DFT results

At the r2SCAN meta-GGA level, Hf5Pd (P4/mmm) shows a wavenumber of the lowest-lying optical phonon at the Brillouin zone centre (negative if imaginary) of 53.27 cm⁻¹.
According to BEEF-vdW, VTiCN (P4/nmm) has an atomic volume of 9.4 Å^3/atom.
According to DFT (PBEsol), InCrO2 (R-3m) (+0.5% (11-20) biaxial strain) has an atomic volume of 12.7 Å^3/atom.
At the r2SCAN+rVV10 level, MgAlGaO4 (Cmc21) shows a ΔE_f of -2.78 eV per atom.
According to r2SCAN+D3(BJ)-ATM, Ca2ThS4 (Cmmm) has an average electron effective mass of 0.63 m_e.
At the SCAN level, FrMgI3 (P63/mmc) shows a ΔE_f of -1.58 eV per atom.
At the r2SCAN meta-GGA level, Ca2CdC3N6 (C2/m) shows a v_t (polycrystal) of 2.526 km/s and a Debye temperature (elastic) of 351.9 K.
According to r2SCAN+SOC, NbPd2Pt (P4/mmm) has an average DOS within approximately ±0.2 eV of the Fermi level of 1.304 states/eV per atom.
At the DFT (PBEsol) level, Rb2HfBr6 (Fm-3m) shows an average high-frequency dielectric constant of 3.532, a long-wavelength refractive index n_∞ averaged over polarisation directions of 1.879 and a n_e − n_o of 0.000.
According to WC, HgPbS (P3m1) (in the unit cell of HgSnS) has an average DOS within approximately ±0.2 eV of the Fermi level of 0.172 states/eV per atom and an average band velocity magnitude at E_F of 6.798 10⁵ m/s.
According to PET-MAD-S 1.6 (machine-learned potential), TiPtSi (P-62m) has an atomic volume of 14.9 Å^3/atom.
According to DFT-LDA, ordered In0.6Ga0.4As (R3m) (-1.5% (0001) biaxial strain) has an E_strained − E_unstrained of 4.779 meV per atom and a mean biaxial stress (tension positive) of -2.057 GPa.
At the DFT-LDA level, CaZrZnGa (F-43m) shows an atomic volume of 19.3 Å^3/atom.
At the BEEF-vdW level, LiHfIrGe (F-43m) shows a hole effective mass (harmonic mean over directions) of 0.642 m_e, a Voigt–Reuss–Hill shear modulus of 68.20 GPa, an isotropic Young's modulus in the Voigt–Reuss–Hill (VRH) scheme of 177.8 GPa, a C11 of 201.0 GPa and a C12 of 126.0 GPa.
According to HSE06 hybrid DFT, BaCdO2 (P3121) has a calculated lowest direct bandgap of 3.018 eV.
At the HSE06 hybrid DFT level, V3Mo2 (R-3m) (at a pressure of 6 GPa) shows an atomic volume of 13.6 Å^3/atom.
At the HISS+SOC level, Mg2BeZnSe4 (I-42m) (remark: without LO-TO splitting) shows a top zone-centre optical mode of 468 cm⁻¹.
According to DFT-LDA, BaScAuTe3 (P21/m) (remark: doubtful: it includes the strain energy of another functional's geometry) has a ΔE_f of -1.16 eV per atom.
At the rVV10 level, PtO2F2 (P-1) shows a ΔE_f of -0.82 eV per atom.
At the MS2 level, CoSn2 (I4/mcm) (uniaxial strain ε = +1.5% along [110]) shows a calculated electronic band gap of 0.00 eV.
According to DFT (PBEsol), RuCuGaAl (F-43m) (remark: without LO-TO splitting) has a top zone-centre optical mode of 295 cm⁻¹.
At the r2SCAN meta-GGA level, Ba2OBrI (C2/m) shows an average electron effective mass of 0.90 m_e.
According to r2SCAN meta-GGA, KMoCl6 (R-3) (remark: without LO-TO splitting) has a top zone-centre optical mode of 361 cm⁻¹.
At the DFT (PBEsol) level, ScTaN2O (Ima2) shows a ΔE_f of -1.95 eV per atom.
At the DFT (PBEsol) level, GeCO2Cl (C2/m) (in the unit cell of PbCO2Cl) shows a wavenumber of the lowest-lying optical phonon at the Brillouin zone centre (negative if imaginary) of 51.06 cm⁻¹, an average high-frequency dielectric constant of 3.886 and a long-wavelength refractive index n_∞ averaged over polarisation directions of 1.971.
At the HSE06 hybrid DFT level, ilmenite-type MnNiO3 (R-3) (-3% biaxial strain in the (0001) plane) shows a calculated electronic band gap of 3.63 eV. Experimentally, MnNiO3 (rhombohedral, R-3) has a band gap of 2.2 eV (nanostructure, UV-visible absorption).
According to DFT (PBEsol), beta-SrAl2O4 (P6322) has a ΔE_f of -3.04 eV per atom. In the lab, SrAl2O4 (P21) shows a formation enthalpy of -554.98 kcal/mol, or -3.438 eV/atom (298 K).
According to PET-OMAD-S (machine-learned potential), orthorhombic CaF2 has a B_0 of 76 GPa. Measurements on it find a bulk modulus of 74 GPa (powder, diamond-anvil X-ray diffraction).
According to N12, NaAg2InCl6 (R3) (-4.5% (0001) biaxial strain) has a calculated lowest direct bandgap of 1.945 eV.
At the MACE-MPA-0 (machine-learned potential) level, Sr2MnO2F2 (I4/mmm) (remark: not the ground state; doubtful: it relaxed to a cell whose proportions differ from the given one's by over 8%; without LO-TO splitting) shows a top zone-centre optical mode of 461 cm⁻¹.
At the r2SCAN meta-GGA level, Mg4SO3 (Amm2) shows a Γ-point frequency of the computational cell's topmost phonon branch of 600.2 cm⁻¹ and a mixing energy relative to MgS and MgO in the P42/mnm structure of 123.9 meV per atom.
At the r2SCAN meta-GGA level, NaCaCdBi (F-43m) (remark: doubtful: the gap is so narrow that the bands may be inverted) shows a hole effective mass (harmonic mean over directions) of 0.389 m_e.